Computed values

Calculations on InPd (C2/m, no. 12) with PET-OMAD-S (machine-learned potential) yield a heat of formation of -0.5 eV per atom. In the lab, InPd (Pm-3m) shows a formation enthalpy of -122.8 kJ/mol (powder, 320 K, liquid-tin solution calorimetry).
Calculations on Ti2Ge (P63/mmc, no. 194) with PET-MAD-S 1.6 (machine-learned potential) yield a heat of formation of -0.6 eV per atom.
With MACE-MPA-0 (machine-learned potential), we obtain for AgCo (P-3m1, no. 164) an incompressibility of 123 GPa.
With PET-MAD-S 1.6 (machine-learned potential), we obtain for gold incorporated on the silver sublattice (AuAg) (6-fold site) in Ag8Ca3 (Im-3m, no. 229) (1/32 substitution) a substitution energy E_sub of -0.6 eV.
Calculations on a (010)-oriented YLa5As6 surface (C2/m, no. 12) (19.3 Å slab) with r²SCAN yield a density of states within about 0.2 eV of the Fermi energy of 0.130 states/eV per atom.
With SOGGA, we obtain for a (010)-oriented BiLa6Se5 surface (C2/m, no. 12) (19.5 Å slab) a density of states within about 0.2 eV of the Fermi energy of 0.564 states/eV per atom.
With r²SCAN, we obtain for a neutral vacant cobalt site (VCo) in Ni2CoFe (P4/mmm, no. 123) (32-site supercell) a density of states within about 0.4 eV of the Fermi energy of 0.613 states/eV per atom, an electron spin polarization in an energy window around EF of -55.33 %, a total spin moment per cell of 45.48 μ_B and a max. atomic spin moment ms of 3.037 μ_B.
With PBEsol, we obtain for a neutral interstitial lithium atom (Li(i)) in TiNa2F6 (P-31m, no. 162) (27-site supercell) a total spin moment per cell of 1 μ_B and a max. atomic spin moment ms of 0.259 μ_B.
Calculations on Ni2Pd4Ge2Si (Amm2, no. 38) with N12 yield a density of states within about 0.2 eV of the Fermi energy of 0.263 states/eV per atom.
Calculations on a (010)-oriented CoZr2Si surface (Pmc21, no. 26) (5.3 Å slab) with r²SCAN yield a density of states within about 0.2 eV of the Fermi energy of 0.853 states/eV per atom.
Calculations on a (010)-oriented CuScBaSe3 surface (P21/m, no. 11) (6.0 Å slab) with AM05 yield a conduction band minimum below the vacuum level of 3.3 eV.
Calculations on a (010)-oriented V3Ti5C2N2 surface (Cm, no. 8) (10.2 Å slab) with r²SCAN+rVV10 yield an E_vac − EF of 3.9 eV.